DFT results

formula  space group  case  measured  method  remark  result
BiCa$_{6}$SbN$_{2}$  Fm$\bar{3}$m, no. 225  -  -  DFT-PBEsol  without LO-TO splitting  highest Γ-point phonon frequency 417 cm⁻¹
ScZr$_{3}$  Pm$\bar{3}$m, no. 221  -  -  revPBE  -  formation energy per atom 0.0 eV per atom
tetragonal BiOCl  P4/nmm  -2% uniaxial strain along [001]  unstrained BiOCl (bismoclite, P4/nmm): size of the birefringence 0.03 (at 589 nm); unstrained BiOCl (tetragonal, E0_1 type, P4/nmm): refractive index 2.15 (at 589 nm)  PBE+D3(BJ)  -  lowest zone-center optical phonon frequency (negative if imaginary) 70.55 cm⁻¹; average ε$_{∞}$ 6.264; directionally averaged long-wavelength refractive index 2.503; birefringence Δn (n$_{e}$ − n$_{o}$) -0.243
Li$_{2}$H$_{2}$SbCl  Pm, no. 6  at 5 GPa  -  hybrid DFT (HSE06)  -  calculated electronic band gap 0.4 eV
3C-silicon carbide  -  -  volume 10.35 Å³/atom (diffraction)  non-SCC DFTB (tight binding)  -  volume per atom 11 Å^3/atom
AlCuSSe  Cc, no. 9  -  -  SevenNet-0 (machine-learned potential)  -  volume per atom 20 Å^3/atom
AlPO4  P21  +3% biaxial strain in the (010) plane, other dimensions held  unstrained AlPO4 (phase not stated): optical gap 8.1 eV  DFT (LDA)  -  calculated electronic band gap 5.8 eV
ordered In$_{0.25}$Ga$_{0.25}$Al$_{0.5}$N  P$\bar{4}$2m, no. 111  +4.5% shear strain between [110] and [001]  -  PET-OMat-S+D3(BJ) (machine-learned potential)  -  E(ε) − E(0) 10.07 meV atom⁻¹; shearing stress (τ) 5.983 GPa
GeBi$_{2}$Sb$_{2}$Te$_{7}$  P3m1, no. 156  -  -  hybrid DFT (HSE06)  doubtful: the step to a band edge, which was taken from another method's bands, may not hold here  calculated minimum direct energy gap 0.516 eV
ordered GeSb$_{2}$Se$_{1.5}$Te$_{2.5}$  R3m, no. 160  -  -  r2SCAN+rVV10  -  density of states within about 0.4 eV of the Fermi energy 0.316 states/eV per atom
GaP (gallium phosphide)  -  -1.2% biaxial strain in the (001) plane  -  MACE-MPA-0 (machine-learned potential)  -  E(ε) − E(0) 2.280 meV atom⁻¹; avg. in-plane stress (+ = tension) -1.465 GPa
Ir3AgCu4Al8  Cm  -  -  DFT-PBE  -  volume per atom 15 Å^3/atom
VHfO$_{4}$  Pc, no. 7  -  -  DFT-PBEsol  -  magnetic moment per atom 0.2 Bohr magnetons per atom
Ni$_{9}$Pt$_{2}$Fe  P4/mmm, no. 123  -1% uniaxial strain along [001]  -  DFT-PBEsol  -  calculated electronic band gap 0.0 eV
wurtzite InAs  P63mc  -  InAs (P63mc): highest zone-centre phonon 217.2 cm⁻¹ (nanostructure, 78 K, Raman scattering)  DFT-PBEsol  without LO-TO splitting  highest Γ-point phonon frequency 210 cm⁻¹
Hf3NbC4  R-3m  -  -  MACE-MPA-0 (machine-learned potential)  -  Hill-averaged shear modulus G$_{H}$ 198.0 GPa; E$_{Hill}$ 484.6 GPa; C11 547.1 GPa; C12 155.6 GPa; C13 168.7 GPa; C33 550.0 GPa
MnCl$_{2}$ (manganese(II) chloride)  P4$_{2}$/nmc, no. 137  on the lattice of ZnCl2  -  PBE+D3(BJ)  -  C11 46.91 GPa; C12 12.26 GPa; C13 20.26 GPa; C33 28.19 GPa; C44 7.21 GPa; largest local magnetic moment (spin contribution) 4.276 μ_B
ordered WS$_{1.25}$Se$_{0.75}$  Pm, no. 6  +1% biaxial strain in the (001) plane, other dimensions held  -  PBE+D3(BJ)  -  calculated minimum direct energy gap 1.069 eV
SnZrMg$_{2}$O$_{6}$  I4/m, no. 87  -  -  rigid-ion Morse (force field)  without LO-TO splitting  highest Γ-point phonon frequency 987 cm⁻¹
Ga$_{7}$P$_{2}$As$_{5}$  R3m, no. 160  -  -  DFT-PBE  -  crystallographic density D$_{x}$ 4.793 g cm⁻³; average nearest-neighbor distance 2.441 Å; a 4.015 Å; cell length c 68.85 Å; average Ga-site bond length (4 nearest neighbors) 2.459 Å
wurtzite aluminum arsenide  P6$_{3}$mc, no. 186  -  -  GLLB-SC  -  hole effective mass m$_{h}$* harmonically averaged over directions 0.357 m₀
Ta$_{3}$Co$_{2}$CsO$_{10}$  P4/mmm, no. 123  -  -  PBE+U  -  formation energy per atom -2.5 eV per atom
Pt6TiSi2  P-6  -  -  DFT-PBE  doubtful: it includes the strain energy of another functional's geometry  formation energy per atom -0.6 eV per atom
SnO (tin monoxide)  -  atomically thin sheet, +1% biaxial strain in its plane  -  vdW-DF-cx  -  electron affinity χ 3.1 eV
ordered Mg$_{0.5}$Zn$_{0.5}$SnO$_{3}$  R3, no. 146  +1.2% biaxial strain in the (0001) plane  -  rigid-ion Morse (force field)  -  E(ε) − E(0) 3.445 meV atom⁻¹; avg. in-plane stress (+ = tension) 4.004 GPa
Cu (copper)  -  -  C44 75.4 GPa (cubic, single crystal, 298 K), Poisson's ratio 0.34 (polycrystal, 295 K), longitudinal speed of sound 4.76 km/s (293 K, ultrasonic), transverse speed of sound 2.325 km/s (298 K, annealed), Debye temperature 315 K (3-layer polytype, calorimetric, Debye curve fitted where Cm = half of 3R)  DFT-PBEsol  -  C44 91.67 GPa; ν (Hill average) 0.341; polycrystalline P-wave velocity 5.110 km s⁻¹; polycrystalline transverse sound velocity 2.511 km s⁻¹; Θ$_{D}$ (elastic) 373.4 K
ordered Hf$_{0.75}$Zr$_{0.25}$N  C2/m, no. 12  -2% uniaxial strain along [001]  -  rev-vdW-DF2  -  density of states within about 0.2 eV of the Fermi energy 0.289 states/eV per atom
ordered In$_{0.125}$Ga$_{0.75}$Al$_{0.125}$N  Cm, no. 8  -1.5% uniaxial strain along [100]  -  DFT-PBEsol  -  hole effective mass m$_{h}$* harmonically averaged over directions 0.558 m₀; E(ε) − E(0) 2.514 meV atom⁻¹; uniaxial stress σ (positive in tension) -4.463 GPa
MgCoO2  R3m  -  -  DFT-PBE  not the ground state  crystallographic density D$_{x}$ 4.029 g cm⁻³; average nearest-neighbor distance 1.968 Å; a 3.240 Å; cell length c 31.34 Å; average Co-site bond length (4 nearest neighbors) 1.969 Å
ordered Mg$_{0.2}$Zn$_{0.8}$O  R3m, no. 160  -  -  rigid-ion Morse (force field)  -  lowest zone-center optical phonon frequency (negative if imaginary) 54.64 cm⁻¹
SnCdLi$_{2}$S$_{4}$  Pmn2$_{1}$, no. 31  -  -  DFT (r2SCAN)  -  lowest zone-center optical phonon frequency (negative if imaginary) 43.64 cm⁻¹; average ε$_{∞}$ 4.583; directionally averaged long-wavelength refractive index 2.141
Pt$_{2}$Si (diplatinum silicide)  P6$_{3}$/mmc, no. 194  at 16 GPa  -  DFT-PBEsol  doubtful  maximum first-shell Pt–neighbour separation r$_{max}$ 2.799 Å